Simulation summary

We ran r2SCAN on Te substituting for Sc in delafossite ScCuO2 (R-3m) (1 in 7) and found that its computed largest spacing between adjacent energy levels near the Fermi level is 0.763 eV and its computed ε(lowest unoccupied) − ε(highest occupied) is 0.579 eV. In the lab, undoped ScCuO2 (3-layer polytype, R-3m) shows an optical gap of 3.88 eV (powder, UV-vis absorption spectra).

We ran HSE06 on Sr3CoC3P3 (P63/m) and found that its computed energy band gap is 0.58 eV.

When In2AlGa5As6Sb2 (Pm) (close pair) is calculated with r2SCAN, the pair binding energy (negative = bound) is -0.006 eV.

We ran LDA on Sb7As (Fmm2) (remark: doubtful) and found that its electronic DOS in a window of about ±0.4 eV centered on the Fermi energy is 0.191 states/eV per atom.

We ran LAK on Co_Ni in ε-FeSi-type NiSi (1 in 16) (remark: doubtful: the average over energy may be far from the value at the Fermi level itself, and can even change the other way) and found that its electronic DOS in a window of about ±0.4 eV centered on the Fermi energy is 0.311 states/eV per atom.

When ordered Cu2HgSiTe3.5S0.5 (P1) is calculated with PET-MAD-S 1.6+D3(BJ) (machine-learned potential), the volume is 26.5 Å3/atom.

We ran PBEsol on neutral Va_P in InAl2PSb2 (P3m1) (54-atom cell) and found that its electronic DOS in a window of about ±0.4 eV centered on the Fermi energy is 0.183 states/eV per atom.

We ran HSE06 on CSi3 (Pmmn) and found that its computed energy band gap is 0.00 eV.

We ran HSE06 on neutral Va_I (next to 2 K, 3 Rb and 1 Tl) in Rb2KTlI4 (P2/m) (32-atom cell) and found that its average outward displacement of the defect's nearest neighbors is -0.061 Å and its largest host-atom relaxation distance is 0.557 Å.

When Hf_Sc (site 1 of 4) in ordered Sc0.5In0.375Al0.125N (R3m) (25% Hf) is calculated with HSE06, the computed ε(lowest unoccupied) − ε(highest occupied) is 0.000 eV.

We ran PET-OMat-S (machine-learned potential) on ordered SrS0.2Se0.8 (I4/mmm) and found that its bulk elastic modulus is 41 GPa.

We ran r2SCAN on the CdZn2S2Te (11-20) surface (P3m1) (6.1 Å film) and found that its ionization potential (IP) is 5.79 eV.

When neutral C_i in BaPdP (P213) (24-atom cell, from the pure elements) is calculated with r2SCAN-L (remark: doubtful: it includes the strain energy of another functional's geometry), the formation energy E_f is 2.50 eV.

When neutral Va_Ni (site 3 of 3) in FePt2Ni5 (Cmmm) (32-atom cell) is calculated with r2SCAN, the electronic DOS in a window of about ±0.4 eV centered on the Fermi energy is 0.851 states/eV per atom, the spin polarisation of the electronic states near the Fermi level is -61.62 %, the net spin magnetic moment per cell is 30.24 μB and the largest single-site spin moment (m_max) is 3.270 μB.

When the (010) surface of Mg5Rh6Sn (Cmmm) (19.7 Å film) is calculated with rev-vdW-DF2 (remark: doubtful: it includes the strain energy of another functional's geometry), the surface energy is 1.71 J/m^2.

We ran r2SCAN on the ordered In0.4Ga0.6As0.4Sb0.6 (100) surface (Imm2) (8.6 Å film) and found that its E_vac − E_CBM is 4.08 eV.